DFT results

TaPt3 (P21/m, #11) / vdW-DF3-opt2 / unit cell dimension a 4.899 angstrom / unit cell dimension b 5.569 angstrom / c-axis length 9.334 angstrom / ∠(a, c) 100.62 degrees
Pb (Fm-3m) / revPBE / longitudinal acoustic velocity (vL) 2.19 km s⁻¹ / vT 1.00 km s⁻¹ / ΘD 104 K; vs experimental value: longitudinal speed of sound = 2.25 km/s, transverse speed of sound = 0.7 km/s (isotropic), Debye temperature = 105 K (compiled low-temperature limit)